[revPBE] LiAuCl2 in Amm2: theoretical band gap = 0.00 eV
[HSE06@PBE] Sr2PbSnO6 in C2/m, with the lattice vectors of Ba2PbSnO6: theoretical band gap = 1.36 eV
[DFT-r2SCAN] Ga5As3Sb2 in R3m, under biaxial strain of +2.4% in the (11-20) plane: theoretical band gap = 0.00 eV; vs observed: GaAs0.6Sb0.4 (alloy, F-43m): band gap = 0.95 eV (298 K, E0 transition; flash-evaporated films and bulk samples, optical measurement)
[PBE0@PBE] KZnLaH6 in P3m1: theoretical band gap = 3.56 eV
[DFT-PBE] GaSc2InN4 in I4/mmm: theoretical band gap = 0.30 eV
[vdW-DF-cx] Cd2TeSe in Cm, +3% uniaxial strain along [010]: theoretical band gap = 0.56 eV
[DFT-HSE06] ideal beta-cristobalite GeO2: theoretical band gap = 4.81 eV; vs observed: GeO2 (rutile, P42/mnm): band gap = 4.6 eV (single crystal, spectroscopic ellipsometry)
[PBE+rVV10L] BaCaTi2O6 in Fm-3m, with the lattice vectors of BaPbTi2O6: theoretical band gap = 1.78 eV
[DFT (LDA)] GaAl3B2N6 in P3m1: theoretical band gap = 3.64 eV
[AM05] Pd3Ru3GeSi2 in P-6: theoretical band gap = 0.00 eV
[DFT-PBE] V6GaSi in Pm-3, under biaxial strain of +1.5% in the (001) plane: theoretical band gap = 0.00 eV
[HSE06@PBE] orthorhombic tridymite (SiO2) in C2221, +3% biaxial strain in the (100) plane: theoretical band gap = 7.10 eV; vs observed: unstrained SiO2 (amorphous, fused silica): band gap = 8.7 eV
[DFT-r2SCAN] Pb4SeSTe2 in P2/m: theoretical band gap = 0.73 eV
[DFT-PBEsol] Ba2SrSi6N2O12 in P3, at 6 GPa: theoretical band gap = 4.81 eV
[DFT-r2SCAN] InAlSb2 in P-4m2, +2.4% uniaxial strain along [001]: theoretical band gap = 0.81 eV
[DFT-r2SCAN] YScGaN3 in P3m1, with the lattice vectors of YScInN3: theoretical band gap = 1.33 eV